DFT results

We ran PET-OMAD-S (machine-learned potential) on La₄YSn₃ (space group I4/mcm, tetragonal) and found that its atomic volume is 29.7 Å³/atom.
When Mg₂Cd₂S₃Se (space group P4/mmm, tetragonal) is calculated with AM05, the atomic volume is 19.8 Å³/atom.
When HfPdCuSi₂ (space group I4̄m2, tetragonal) is calculated with PET-OMat-S (machine-learned potential), the atomic volume is 15.0 Å³/atom.
We ran DFT-PBEsol on Fe₁₀CoNi (space group P1̄, triclinic) (remark: doubtful: it relaxed to a cell whose proportions differ from the given one's by over 8%) and found that its atomic volume is 11.1 Å³/atom.
We ran DFT-PBEsol on Ti₂CoNiGe₂ (space group Pmc2₁, orthorhombic) and found that its atomic volume is 13.4 Å³/atom.
We ran WC on LiO (space group P-6m2) and found that its atomic volume is 8.4 Å³/atom. Experimentally, LiO (P63/mmc) has a volume of 8.37 Å³/atom (diffraction).
We ran DFT-r2SCAN on Cu₂CdGeSeTe₃ (space group Cm, monoclinic) and found that its atomic volume is 27.2 Å³/atom.
When Al2InB3P3Sb3 (space group P31m) is calculated with BEEF-vdW, the atomic volume is 20.7 Å³/atom.